{"formula": "Ag3Sn2Ge3P6", "sg": "I-43m, cubic", "xc": "DFT (r2SCAN)", "mass per unit volume [g/cm^3]": 5.47, "energy relative to the most stable decomposition products [meV/atom]": -12, "E_coh per atom [eV per atom]": 3.43}
{"formula": "K2Hg3F8", "sg": "C2/m", "xc": "DFT (r2SCAN)", "compression modulus [GPa]": 33}
{"formula": "Sn4Sb3", "sg": "R-3m", "xc": "rev-vdW-DF2", "mean atomic volume [Å^3/atom]": 29.8}
{"formula": "Ho5Pt2Te2", "sg": "Cmce, orthorhombic", "xc": "hybrid DFT (HSE06)", "remark": "4f levels left out", "computed band gap [eV]": 0.00}
{"formula": "BaCaMgBi2", "sg": "Cmc2_1, orthorhombic", "xc": "r²SCAN+rVV10", "lattice thermal conductivity along the a axis at 300 K from the Boltzmann transport equation with r2SCAN [W/mK]": 2.54, "component of the lattice thermal conductivity tensor along b at 300 K (DFT-r2SCAN, BTE) [W/mK]": 1.83, "lattice contribution to the c-axis thermal conductivity at 300 K from Boltzmann transport theory at the r2SCAN level [W/mK]": 1.46, "κ-weighted median phonon MFP (r2SCAN, BTE, 300 K) [nm]": 29.8, "isotropic average of the lattice thermal conductivity tensor at 300 K without isotopic disorder (phonon Boltzmann equation, r2SCAN meta-GGA) [W/mK]": 1.96, "4ph scattering rate Γ_4ph normalised by the total rate for heat-carrying modes at 300 K (BTE with r2SCAN force constants) [%]": 10.3}
{"formula": "KAsO3 (potassium metaarsenate)", "sg": "P-1, triclinic", "xc": "DFT (r2SCAN)", "ΔHf [eV per atom]": -1.66}
{"formula": "zincospiroffite (Zn2Te3O8)", "xc": "DD-r²SCANH with spin-orbit coupling", "offset of the lowest direct gap above the band gap computed with DD-r²SCANH [eV]": 0.00}
{"formula": "Ba2Zr7O16", "sg": "R-3, rhombohedral", "case": "temperature: 300, grain: 20, mass of: Zr, mass: 178.5", "xc": "Boltzmann equation in r²SCAN, with Zr's mass set to 178.5", "relative coherence contribution to the lattice thermal conductivity at 300 K (BTE, r2SCAN, one element's mass changed) [%]": 12.74, "r2SCAN BTE 4ph share of heat-carrying phonon scattering at T = 300 K with mass substitution on one element [%]": 5.3, "κ-weighted median phonon MFP at 300 K with mass substitution on one element (Boltzmann transport, r2SCAN meta-GGA) [nm]": 38.5, "lattice thermal conductivity along the a axis at 300 K from the Boltzmann transport equation in r2SCAN with the atomic mass of one element changed [W/mK]": 4.56, "b-axis lattice thermal conductivity at 300 K (BTE, r2SCAN) with the atomic mass of one element changed [W/mK]": 4.56, "c-axis lattice thermal conductivity at 300 K from the Boltzmann transport equation in r2SCAN with the atomic mass of one element altered [W/mK]": 6.35}
{"formula": "Cu2Nb8O21", "sg": "C2/m, monoclinic", "xc": "hybrid DFT (HSE06)", "computed band gap [eV]": 2.11, "experimental value": "band gap 1.65 eV (powder, UV-vis diffuse reflectance)"}
{"formula": "ScHfSn", "sg": "P63/mmc", "xc": "r²SCAN, from the optical spectrum", "conduction-electron plasma energy [eV]": 3.88}
{"formula": "Ti3SiO8", "sg": "P-43m, cubic", "xc": "hybrid DFT (HSE06)", "computed band gap [eV]": 3.81}
{"formula": "Zintl phase sodium thallide(100) slab", "xc": "DFT (r2SCAN)", "γ_surf [J/m2]": 0.39}
{"formula": "NbPdSi", "sg": "Pnma, orthorhombic", "xc": "DFT (r2SCAN)", "magnetization M [Bohr magnetons per atom]": 0.00}
{"formula": "Pb8Ti8O23", "sg": "Pm, monoclinic", "xc": "MPB, on r²SCAN with the gap of HSE06", "remark": "the shortest wavelength that was tried", "minimum wavelength for anomalous GVD in a waveguide [nm]": 1693}
{"formula": "Sr2SnBi2", "sg": "Immm", "xc": "r²SCAN+rVV10, from the Fermi surface", "average plasma frequency ωp [eV]": 3.99}
{"formula": "TiSnO4", "sg": "Cmm2, orthorhombic", "xc": "hybrid DFT (HSE06)", "computed band gap [eV]": 3.61}